triclinic C6H6In2Br2Se4 (space group P-1, triclinic), at 1 GPa
functional: r2SCAN+D4
volume: 17.2 Å³/atom

tetragonal PtPd3Ni4 (space group I4/mmm, tetragonal)
functional: PET-OMat-S (machine-learned potential)
lowest q = 0 optical phonon frequency ν_opt (minus sign if imaginary): 94.93 1/cm

tetragonal V2MnAl (space group P4_2/mmc, tetragonal)
functional: LAK
heat of formation: -0.01 eV per atom

orthorhombic Mn5PtCo6 (space group Cmmm, orthorhombic)
functional: r²SCAN
net magnetization: 2.25 Bohr magnetons per atom

orthorhombic NaBF4, +1.2% uniaxial strain along [001]
functional: MACE-MPA-0+D3(BJ) (machine-learned potential)
volume: 12.2 Å³/atom
experiment: unstrained NaBF4 (Cmcm): volume 12.11 Å³/atom (diffraction)

triclinic C6H2Al2Cl2O4 (space group P-1, triclinic)
functional: rVV10
calculated energy gap: 2.48 eV

Au2TiF6 (space group P-31m)
functional: HSE06
calculated energy gap: 2.13 eV

tetragonal Ni3Ir4 (space group I4/mmm, tetragonal)
functional: OFR2
calculated energy gap: 0.00 eV

rock-salt CaO (space group Fm-3m), -3.6% biaxial strain in the (110) plane
functional: HSE12
electron effective mass: 0.52 m₀
experiment: unstrained CaO (phase not stated): electron mass 0.5 m_e (700 K, Hall mobility)

tetragonal Y2Mn3NiSi4 (space group P-4m2, tetragonal)
functional: PBEsol
volume: 14.9 Å³/atom

stannite Cu2HgSnSe4 (space group I-42m, tetragonal), +2% biaxial strain in the (001) plane, other dimensions held
functional: r²SCAN
E_strained − E_unstrained: 7.187 meV per atom
average in-plane stress (tensile positive): 2.348 GPa

Cu2CoI4 (space group Fmm2), +2.25% biaxial strain in the (001) plane, other dimensions held
functional: r²SCAN
net magnetization: 0.00 Bohr magnetons per atom

tetragonal Ti2NbAl (space group P4/mmm, tetragonal)
functional: HSE12s
density of states within about 0.2 eV of the Fermi energy: 0.779 states/eV per atom
Fermi-surface average of vF: 4.597 10⁵ m/s

triclinic CoNiV4Se8 (space group P-1, triclinic)
functional: MS-B86bl
density of states within about 0.4 eV of the Fermi energy: 0.681 states/eV per atom

monoclinic Sc2In2N3F3 (space group C2, monoclinic)
functional: LAK
electron effective mass: 0.41 m₀

orthorhombic Ni2Cu3 (space group Immm, orthorhombic), -1% biaxial strain in the (100) plane
functional: PBEsol
a: 2.499 Å
lattice parameter b: 3.493 Å
unit-cell parameter c: 12.31 Å
crystallographic density Dx: 9.523 g/cm3
average distance from each atom to its closest neighbor: 2.433 Å
shortest bond length from Ni to its first coordination sphere: 2.422 Å

orthorhombic Ba2BiTaO6 (space group Pmm2, orthorhombic)
functional: PBEsol
remark: without LO-TO splitting
highest optical phonon frequency at Γ: 775 1/cm

orthorhombic Cs3BiO4 (space group Imm2, orthorhombic)
functional: BEEF-vdW
electron effective mass: 0.63 m₀

tetragonal RbAgC2 (space group P4/mmm, tetragonal)
functional: LDA
heat of formation: 0.49 eV per atom

rhombohedral Zr3PO (space group R-3, rhombohedral), R-3 order with 25% unlike pairs
functional: r²SCAN
a: 5.923 Å
unit-cell parameter c: 17.17 Å
crystallographic density Dx: 6.123 g/cm3
average distance from each atom to its closest neighbor: 2.322 Å

orthorhombic Hf4CO (space group Pmmm, orthorhombic)
functional: HSE06
remark: doubtful: it includes the strain energy of another functional's geometry
ΔE vs. I41md order: 10.62 meV per atom

tetragonal TaMn2In (space group P4/mmm, tetragonal), no spin
functional: r²SCAN
density of states within about 0.4 eV of the Fermi energy: 1.457 states/eV per atom
energy difference ΔE with respect to the ferromagnetically initialised state: 759.0 meV per Mn atom

Sc2Rh4ZnIn (space group R-3m)
functional: r²SCAN
crystallographic density Dx: 9.082 g/cm3
average distance from each atom to its closest neighbor: 2.661 Å
a: 4.448 Å
unit-cell parameter c: 21.83 Å
mean distance between the indium site and the 8 closest atoms: 2.749 Å

MgSnO3 (space group Cmcm)
functional: r²SCAN
heat of formation: -2.20 eV per atom